Simulation summary

tetragonal K$_2$CoI$_4$ (P$\bar{4}$2$_1$c) by DFT (r2SCAN) → highest magnetic moment on any atom 2.48 μ_B, volume magnetization μ$_{0M}$ 0.10 T, FM stabilisation energy against the most favourable competing order 0.0 meV per magnetic atom
Co2GaGe2 (P3m1) by DFT (r2SCAN) → formation energy per atom -0.1 eV atom⁻¹
Cs3SbSe3 (P213) by HSEsol → volume 42 Å³/atom; vs measured: volume 42.44 Å³/atom (diffraction)
orthorhombic TlFeCl$_3$ (thallium iron trichloride) (Cmmm) by r2SCAN+U+rVV10 → total magnetic moment per atom 0.0 μB/atom
tetragonal V$_3$Ni$_5$Pt$_4$ (I$\bar{4}$m2) by DFT (r2SCAN) → formation energy per atom -0.4 eV atom⁻¹
Sc2NiPtP2 (Pmc21) by DFT (r2SCAN) → density 7.58 g/cc, energy relative to competing phases -4 meV atom⁻¹, atomization energy per atom 5.52 eV atom⁻¹, density of states at the Fermi level 0.046 per eV per atom
rhombohedral La$_4$Cu$_3$MoO$_{12}$ (R3m) by DFT (r2SCAN) → density 5.70 g/cc, energy relative to competing phases 80 meV atom⁻¹, atomization energy per atom 5.87 eV atom⁻¹
orthorhombic LiCaP (Pnma) by hybrid DFT (HSE06) → calculated smallest direct gap 2.03 eV, density 2.28 g/cc, energy relative to competing phases -78 meV atom⁻¹
rhombohedral KMnPO$_4$ (potassium manganese(II) phosphate) (R$\bar{3}$) by r2SCAN+U → total magnetic moment per atom 0.0 μB/atom
tetragonal HgMnV$_2$O$_6$ (I4$_1$/amd) by r2SCAN+U → total magnetic moment per atom 0.0 μB/atom
tetragonal RbAuS$_2$ (P4/mbm) by DFT (r2SCAN) → volume 27 Å³/atom
trigonal HfZrTi$_4$ (P3m1) by DFT (r2SCAN) → formation energy per atom 0.0 eV atom⁻¹
tetragonal Hf$_2$Pd$_2$Hg (P4/mbm) by DFT (r2SCAN) → total magnetic moment per atom 0.0 μB/atom
cubic MgVIr$_2$ (Fm$\bar{3}$m) by DFT-PBE → total magnetic moment per atom 0.2 μB/atom
monoclinic RbSrCaCl$_5$ (P2$_1$/c) by r2SCAN+rVV10 → density 3.06 g/cc, energy relative to competing phases 20 meV atom⁻¹, atomization energy per atom 4.18 eV atom⁻¹
orthorhombic TaNb$_2$SiB (Cmcm) by DFT-PBE → density 9.01 g/cc, energy relative to competing phases 103 meV atom⁻¹, atomization energy per atom 7.19 eV atom⁻¹, density of states at the Fermi level 0.34 per eV per atom